Within DFT-LDA, Si$_{5}$C$_{3}$Ge$_{2}$ (#160) (at a pressure of 10 GPa) (remark: doubtful: the k-mesh, or the interpolation on it, may be too coarse) is found to have a mean density of states in a window of roughly ±0.2 eV centred on E$_{F}$ of 0.198 states/eV per atom. Within DFT (PBEsol), PdPt$_{3}$GeSi$_{3}$ (#6) is found to have a mean density of states in a window of roughly ±0.2 eV centred on E$_{F}$ of 0.249 states/eV per atom. L10 PtPd (P4/mmm) (+1.5% biaxial strain in the (001) plane, other dimensions held) was studied in PBE+SOC, where its mean density of states in a window of roughly ±0.2 eV centred on E$_{F}$ equals 1.699 states/eV per atom and its mean Fermi velocity ⟨v$_{F}$⟩ equals 2.977 10⁵ m/s. Within r2SCAN meta-GGA, Ni3IrGe2Si2 (I4mm) is found to have a mean density of states in a window of roughly ±0.2 eV centred on E$_{F}$ of 0.221 states/eV per atom. Within DFT (PBEsol), In$_{4}$P$_{2}$NSb (#160) ((0001) in-plane biaxial strain of +0.5%) is found to have a mean density of states in a window of roughly ±0.2 eV centred on E$_{F}$ of 0.127 states/eV per atom, a strain energy per atom of 0.371 meV per atom and a mean biaxial stress (tension positive) of 0.560 GPa. Within r2SCAN meta-GGA, Ta2NbWMo2 (Cmm2) (+0.5% biaxial strain in the (100) plane) is found to have a mean density of states in a window of roughly ±0.2 eV centred on E$_{F}$ of 0.687 states/eV per atom, a strain energy per atom of 1.102 meV per atom and a mean biaxial stress (tension positive) of 2.011 GPa. Within DFT (PBE), TbTe (P-6m2) (on the lattice of ZrTe) is found to have a mean density of states in a window of roughly ±0.2 eV centred on E$_{F}$ of 3.200 states/eV per atom, a mean Fermi velocity ⟨v$_{F}$⟩ of 0.841 10⁵ m/s, a spin polarization near the Fermi level of -72.04 % and a maximum spin magnetic moment on a single atom of 5.862 Bohr magnetons. MoZrTe4 (P-6m2) was studied in optB88-vdW, where its mean density of states in a window of roughly ±0.2 eV centred on E$_{F}$ equals 0.253 states/eV per atom. Within WC, B2 TiAl (Pm-3m) is found to have a mean density of states in a window of roughly ±0.2 eV centred on E$_{F}$ of 1.185 states/eV per atom and a mean Fermi velocity ⟨v$_{F}$⟩ of 2.682 10⁵ m/s. cubic zirconium(III) nitride was studied in RPBE, where its mean density of states in a window of roughly ±0.2 eV centred on E$_{F}$ equals 0.344 states/eV per atom, its mean Fermi velocity ⟨v$_{F}$⟩ equals 9.942 10⁵ m/s, its Voigt–Reuss–Hill shear modulus equals 141.7 GPa, its VRH-averaged elastic modulus E equals 354.8 GPa, its elastic stiffness coefficient c$_{11}$ equals 498.9 GPa and its elastic stiffness coefficient c$_{12}$ equals 108.3 GPa. Experiment gives it a shear modulus of 160 GPa, a Young's modulus of 392 GPa (polycrystal, sound velocity), a C11 of 471 GPa (rock salt) and a C12 of 88 GPa (rock salt). Within DFT (PBE), HfTaC$_{2}$ (#166) (in the unit cell of TaNbC$_{2}$) is found to have a mean density of states in a window of roughly ±0.2 eV centred on E$_{F}$ of 0.261 states/eV per atom and a mean Fermi velocity ⟨v$_{F}$⟩ of 7.782 10⁵ m/s. Within PBE+D3(BJ), VMoS$_{4}$ (#187) ((0001) in-plane biaxial strain of +2%) is found to have a mean density of states in a window of roughly ±0.2 eV centred on E$_{F}$ of 0.304 states/eV per atom, a spin polarization near the Fermi level of -50.36 %, a maximum spin magnetic moment on a single atom of 0.743 Bohr magnetons, a strain energy per atom of 10.20 meV per atom and a mean biaxial stress (tension positive) of 4.827 GPa. Within LDA (VWN), Ga$_{2}$AsBi (#115) (at a pressure of 1 GPa) is found to have a mean density of states in a window of roughly ±0.2 eV centred on E$_{F}$ of 0.420 states/eV per atom and a mean Fermi velocity ⟨v$_{F}$⟩ of 9.671 10⁵ m/s. LiPt$_{7}$ (#225) was studied in DFT (PBE), where its mean density of states in a window of roughly ±0.2 eV centred on E$_{F}$ equals 1.159 states/eV per atom. Within DFT (PBEsol), elemental ruthenium (#229) is found to have a mean density of states in a window of roughly ±0.2 eV centred on E$_{F}$ of 1.897 states/eV per atom and a mean Fermi velocity ⟨v$_{F}$⟩ of 3.772 10⁵ m/s. AuPbO2 (P63/mmc) (+0.8% uniaxial strain along [0001]) was studied in DFT (PBE), where its mean density of states in a window of roughly ±0.2 eV centred on E$_{F}$ equals 0.372 states/eV per atom, its strain energy per atom equals 0.466 meV per atom and its uniaxial tensile stress (negative in compression) equals 0.930 GPa. infinite-layer CuCaO$_{2}$ was studied in DFT (PBE), where its mean density of states in a window of roughly ±0.2 eV centred on E$_{F}$ equals 0.183 states/eV per atom, its mean Fermi velocity ⟨v$_{F}$⟩ equals 6.551 10⁵ m/s, its Voigt–Reuss–Hill shear modulus equals 65.68 GPa, its VRH-averaged elastic modulus E equals 166.7 GPa, its elastic stiffness coefficient c$_{11}$ equals 286.7 GPa and its elastic stiffness coefficient c$_{12}$ equals 145.5 GPa. GaAuCs$_{2}$I$_{6}$ (#123) was studied in DFT (PBE) (remark: doubtful), where its mean density of states in a window of roughly ±0.2 eV centred on E$_{F}$ equals 0.135 states/eV per atom. Within TPSS, TiHfSe$_{4}$ (#65) is found to have a mean density of states in a window of roughly ±0.2 eV centred on E$_{F}$ of 0.119 states/eV per atom. Within DFT (PBEsol), Mo$_{5}$W$_{3}$ (#35) (ε = +3.6% along [100], all other strain components zero) is found to have a mean density of states in a window of roughly ±0.2 eV centred on E$_{F}$ of 0.622 states/eV per atom, a strain energy per atom of 28.70 meV per atom and a uniaxial tensile stress (negative in compression) of 16.19 GPa. ZrNb4N5 (I4/mmm) was studied in r2SCAN meta-GGA, where its mean density of states in a window of roughly ±0.2 eV centred on E$_{F}$ equals 0.374 states/eV per atom. Within r2SCAN meta-GGA, HgCu$_{2}$SiO$_{4}$ (#164) is found to have a mean density of states in a window of roughly ±0.2 eV centred on E$_{F}$ of 0.322 states/eV per atom, a spin polarization near the Fermi level of -68.84 % and a maximum spin magnetic moment on a single atom of 0.170 Bohr magnetons. Al$_{5}$PtCo (#8) (in the unit cell of CoNiAl$_{5}$) was studied in DFT (PBEsol), where its mean density of states in a window of roughly ±0.2 eV centred on E$_{F}$ equals 0.390 states/eV per atom. Within DFT (PBEsol), NbHf$_{4}$N$_{5}$ (#139) ((001) in-plane biaxial strain of +3%) is found to have a mean density of states in a window of roughly ±0.2 eV centred on E$_{F}$ of 0.363 states/eV per atom, a strain energy per atom of 39.99 meV per atom and a mean biaxial stress (tension positive) of 17.97 GPa. WTi (#65) (ε_[010] = -1.5%, uniaxial) was studied in DFT (PBE), where its mean density of states in a window of roughly ±0.2 eV centred on E$_{F}$ equals 1.414 states/eV per atom, its mean Fermi velocity ⟨v$_{F}$⟩ equals 3.945 10⁵ m/s, its strain energy per atom equals 2.919 meV per atom and its uniaxial tensile stress (negative in compression) equals -3.570 GPa. Within DFT (PBEsol), Au$_{4}$Co$_{2}$Fe (#166) is found to have a mean density of states in a window of roughly ±0.2 eV centred on E$_{F}$ of 1.070 states/eV per atom, a spin polarization near the Fermi level of -72.84 % and a maximum spin magnetic moment on a single atom of 2.811 Bohr magnetons. Within DFT (PBE), rock-salt aluminum monophosphide (#225) is found to have a mean density of states in a window of roughly ±0.2 eV centred on E$_{F}$ of 0.337 states/eV per atom, a mean Fermi velocity ⟨v$_{F}$⟩ of 6.491 10⁵ m/s and an energy difference ΔE with respect to the wurtzite phase of 283.0 meV per atom. Within DFT (PBE), NiTa$_{3}$Si$_{4}$ (#6) ((001) in-plane biaxial strain of -4.5%) (remark: doubtful: the average over energy may be far from the value at the Fermi level itself, and can even change the other way) is found to have a mean density of states in a window of roughly ±0.2 eV centred on E$_{F}$ of 0.368 states/eV per atom. Within r2SCAN meta-GGA, NiPdSi$_{2}$ (#31) is found to have a mean density of states in a window of roughly ±0.2 eV centred on E$_{F}$ of 0.244 states/eV per atom. Within DFT (PBE), PtIrW$_{5}$Nb (#25) is found to have a mean density of states in a window of roughly ±0.2 eV centred on E$_{F}$ of 1.058 states/eV per atom. Within DFT (PBEsol), Zr4VC5 (R-3m) (-1.5% biaxial strain in the (0001) plane) is found to have a mean density of states in a window of roughly ±0.2 eV centred on E$_{F}$ of 0.296 states/eV per atom, a strain energy per atom of 8.943 meV per atom and a mean biaxial stress (tension positive) of -8.042 GPa. Within DFT (PBEsol), WTiSi$_{4}$ (#38) is found to have a mean density of states in a window of roughly ±0.2 eV centred on E$_{F}$ of 0.529 states/eV per atom.